DFT results

Crystal	Space group	Case	Method	Remark	Result	experiment
Ga2ZnSe4	No. 82	with the lattice vectors of CdGa2Se4	DFT-r2SCAN	-	average nearest-neighbor distance ⟨dNN⟩ 2.453 Å; mean bond length between the Zn site and its 4 nearest neighbours 2.521 Å	-
CdPbSSe	No. 156	-	PET-OMat-S (machine-learned potential)	-	volume per atom 33.1 Å³/atom	-
AgLaOS	No. 156	uniaxial strain ∥ [1-100]: +3.6%	DFT-PBEsol	-	strain-induced change in total energy 3.490 meV/atom; uniaxial tensile stress (negative in compression) 1.659 GPa	-
pyrite-type NiAs2	Pa-3	-	DFT-PBE	-	volume per atom 16.4 Å³/atom	volume = 16.01 Å³/atom (diffraction)
Zn3Mg3STe5	No. 156	-	PET-OMat-S+D3(BJ) (machine-learned potential)	-	formation energy per atom -0.68 eV per atom	-
InSe	P63/mmc	-	DFT-r2SCAN	-	near-Fermi-level density of states (DOS, window half-width ≈ 0.2 eV) 0.351 states/eV per atom	-
Cu	Fm-3m	-	DFT-PBEsol	-	second-order elastic constant C44 91.37 GPa; Poisson's ratio from the Hill-averaged bulk and shear moduli 0.342; vL (polycrystal) 5.131 km s⁻¹; vt (polycrystal) 2.515 km s⁻¹; elastic-constant Debye temperature TD 373.2 K	C44 = 75.7 GPa (single crystal, 298 K), Poisson's ratio = 0.343 (rolled), longitudinal speed of sound = 4.86 km/s (298 K, isotropic average from elastic moduli), transverse speed of sound = 2300 m/s (fcc), Debye temperature = 315 K (fcc, 298 K)
Mg2SSe	No. 115	uniaxial strain ∥ [001]: -1.6%	PBE+D3(BJ)	-	strain-induced change in total energy 0.459 meV/atom; uniaxial tensile stress (negative in compression) -0.345 GPa	-
SiO2	No. 5	-	DFT-PBE	-	a 7.664 Å; lattice constant b 12.06 Å; c-axis lattice parameter 4.960 Å; calculated density 1.903 g cm⁻³; average nearest-neighbor distance ⟨dNN⟩ 1.628 Å; lattice parameter β (conventional cell) 113.8 deg	SiO2 (phase not stated): density = 2.6 g/cm³ (not fused silica)
HfMnSi2	Pmn21	-	DFT-r2SCAN	doubtful: it includes the strain energy of another functional's geometry	formation energy per atom -0.47 eV per atom	-
Bi4Ga4CdCu	No. 21	4.5 GPa	DFT-PBEsol	-	near-Fermi-level density of states (DOS, window half-width ≈ 0.2 eV) 0.418 states/eV per atom	-
MoSeTe	No. 160	biaxially strained by -2.4% in the (0001) plane	HSE06@PBE	-	calculated minimum direct band gap 1.783 eV	-
Nb2V3C5	No. 139	-	DFT-r2SCAN	-	volume per atom 10.1 Å³/atom	-
AgBaGaF6	P312	-	PET-MAD-S 1.6 (machine-learned potential)	without LO-TO splitting	highest phonon wavenumber at q = 0 (without LO–TO splitting) 530 cm^-1	-
GaAlAsSb	R3m	-	PBE+D4	-	formation energy per atom -0.19 eV per atom	-
CoMn	No. 187	uniaxial strain ∥ [0001]: +1.5%	DFT-r2SCAN	-	near-Fermi-level density of states (DOS, window half-width ≈ 0.2 eV) 1.329 states/eV per atom; mean carrier speed at the Fermi energy 3.179 10⁵ m/s; strain-induced change in total energy 3.520 meV/atom; uniaxial tensile stress (negative in compression) 7.360 GPa	-
Nb2HfC3	No. 12	C2/m atomic arrangement with 44% mixed pairs	DFT (LDA)	doubtful: it includes the strain energy of another functional's geometry	formation energy per atom -0.77 eV per atom	-
wurtzite ZnTe	No. 186	-	revPBE	-	volume per atom 30.2 Å³/atom	volume = 27.59 Å³/atom (diffraction)
NdOBr	Cmme	+1.5% uniaxial strain along [100], other dimensions held	DFT-PBEsol	-	net spin moment 0.00 Bohr magnetons per atom	-
BN	No. 216	-	rev-vdW-DF2	-	volume per atom 5.9 Å³/atom	volume = 5.91 Å³/atom (diffraction)
Sr2HfSnO6	P4/m	-	DFT-PBE	doubtful	effective mass of electrons 0.47 m_0	-
half-Heusler NiHfSi	-	biaxially strained by -3% in the (001) plane	PBE0	-	calculated bandgap energy 1.46 eV	-
AgTi	No. 129	with the lattice vectors of TiCu	rSCAN	-	near-Fermi-level density of states (DOS, window half-width ≈ 0.2 eV) 0.438 states/eV per atom; mean carrier speed at the Fermi energy 4.956 10⁵ m/s	-
demicheleite-(Br) (BiSBr)	No. 62	+3% (100) biaxial strain, out-of-plane dimension fixed	PBE+D3	doubtful	harmonic average of the effective mass of holes over crystal directions 1.247 m_0	-